Calculated properties

PBE+D3(BJ) gives ReMoS<sub>2</sub>Te<sub>2</sub> (Pm, No. 6) a volume of 20.8 Å³ per atom.
SevenNet-0 (machine-learned potential) predicts that Ni<sub>9</sub>PtFeMn (P4mm, No. 99) (-2% biaxial strain in the (110) plane) has a strain energy per atom of 8.342 meV/atom and an average in-plane stress (tensile positive) of -5.820 GPa.
LDA predicts that GaIn<sub>2</sub>N<sub>3</sub> (P3m1, No. 156) (remark: doubtful: the gap is so narrow that the bands may be crossed or inverted) has a theoretical direct band gap of 0.057 eV.
PBE0 predicts that silica (SiO<sub>2</sub>) (C2, No. 5) has a theoretical electronic band gap of 8.22 eV. Experiment gives SiO2 (amorphous) a band gap of 9.1 eV.
RPBE gives AlInCu<sub>2</sub>O<sub>4</sub> (P-3m1, No. 164) a polycrystalline shear modulus in the Voigt-Reuss-Hill approximation of 40.96 GPa, a VRH-averaged elastic modulus E of 111.0 GPa, a second-order elastic constant C<sub>11</sub> of 177.8 GPa, a second-order elastic constant C<sub>12</sub> of 73.49 GPa and a second-order elastic constant C<sub>13</sub> of 83.02 GPa.
EAM (force field) gives TiAl (R-3m) an E − E(P-6m2) of -7.99 meV/atom.
PBEsol gives Sn<sub>6</sub>Ni<sub>2</sub>Co (I4/mmm, No. 139) (-0.8% biaxial strain in the (001) plane) a (001) out-of-plane strain of 0.693 %.
r2SCAN gives HgSnSeTe (Pmm2, No. 25) (-3% uniaxial strain along [001]) a cell length a of 4.471 angstrom, a unit-cell edge length b of 5.795 angstrom, a unit cell dimension c of 4.424 angstrom, a crystallographic density D<sub>x</sub> of 7.619 g/cm3, a ⟨d<sub>NN</sub>⟩ of 2.851 angstrom and a shortest Sn–neighbor distance in the first coordination shell of 2.898 angstrom.
LDA predicts that In<sub>2</sub>AuCu<sub>2</sub> (P3m1, No. 156) (+1% biaxial strain in the (10-10) plane) has a theoretical electronic band gap of 0.00 eV.
PBEsol gives VBaO<sub>2</sub>S (Pmm2, No. 25) (spins alternating (100) planes) a volume of 16.5 Å³ per atom.
rigid-ion Morse (force field) gives ZnMg<sub>2</sub>O<sub>3</sub> (I4/mmm, No. 139) (+0.8% biaxial strain in the (001) plane) a strain energy per atom of 1.187 meV/atom and an average in-plane stress (tensile positive) of 2.486 GPa.
PET-OMat-S (machine-learned potential) predicts that a 2D slab of ordered W<sub>0.5</sub>Mo<sub>0.5</sub>O<sub>3</sub> (+0.8% biaxial strain in its plane) has a strain energy per atom of 1.675 meV/atom and an average in-plane stress σ<sub>2D</sub> (+ tensile, − compressive) of 1.827 N/m.
GFN1-xTB (tight binding) gives ZrGeSi<sub>4</sub>N<sub>8</sub> (R3m, No. 160) (-1% biaxial strain in the (11-20) plane) a volume of 9.5 Å³ per atom.
PBE gives Ba2LaTaO6 (R-3) (-2.25% uniaxial strain along [0001]) a cell length a of 6.238 angstrom, a unit cell dimension c of 14.61 angstrom, a crystallographic density D<sub>x</sub> of 6.988 g/cm3, a ⟨d<sub>NN</sub>⟩ of 2.203 angstrom, a shortest O–neighbor distance in the first coordination shell of 2.018 angstrom and a maximum first-shell O–neighbour separation r<sub>max</sub> of 2.018 angstrom.
r2SCAN+SOC predicts that Pd<sub>3</sub>Pb<sub>2</sub>As (R-3m, No. 166) has a density of states within about 0.2 eV of the Fermi energy of 0.346 states/eV per atom.
PBEsol predicts that ZrLaNO<sub>2</sub> (Pmma, No. 51) (at 10 GPa) has a theoretical electronic band gap of 1.31 eV. Experiment gives ZrLaNO2 (Pnma) at ambient pressure a band gap of 2.8 eV.
r2SCAN+rVV10 gives PtTiS<sub>4</sub> (C2/m, No. 12) (on the lattice of ZrPtS4) a ⟨d<sub>NN</sub>⟩ of 2.422 angstrom and an average of the 6 shortest interatomic distances from the Ti site of 2.460 angstrom.
PBEsol gives HgCdSTe (P3m1, No. 156) (-1% biaxial strain in the (0001) plane) a strain energy per atom of 1.531 meV/atom and an average in-plane stress (tensile positive) of -0.778 GPa.
GW (G₀W₀@PBE) predicts that InYN<sub>2</sub> (R-3m, No. 166) (on the lattice of ScInN2) has a theoretical electronic band gap of 2.84 eV.
PBE gives TaScBa<sub>2</sub>O<sub>6</sub> (P4/mmm, No. 123) (-3.6% biaxial strain in the (001) plane, other dimensions held) (remark: doubtful) an electron effective mass of 0.42 m_0.
PBEsol predicts that diamond-cubic Ge (Fd-3m) has a crystallographic density D<sub>x</sub> of 5.281 g/cm3, a ⟨d<sub>NN</sub>⟩ of 2.457 angstrom, a cell length a of 5.674 angstrom and an average of the 4 shortest interatomic distances from the Ge site of 2.457 angstrom. Experimentally, it has a density of 5.33 g/cm³ (300 K, intrinsic) and a = 5.657 Å (fcc lattice).
EAM (force field) predicts that ordered W<sub>0.5</sub>Mo<sub>0.5</sub>Al<sub>5</sub> (P312, No. 149) (+1% biaxial strain in the (0001) plane) has a volume of 17.2 Å³ per atom.
SCAN gives NbMnO<sub>4</sub> (Cmmm, No. 65) (remark: not the ground state) a net magnetization of 0.67 Bohr magnetons per atom.
LDA predicts that ZrWO5 (I4mm) has a volume of 18.8 Å³ per atom.